{"formula": "cubic MoFeCa2O6", "sg": "Fm-3m, cubic", "xc": "mBEEF", "total magnetic moment per atom [μB/atom]": 0.40, "experiment": "MoFeCa2O6 (monoclinic double perovskite, P21/c): saturation moment per atom 0.37 μB (ceramic, SQUID magnetometry)"}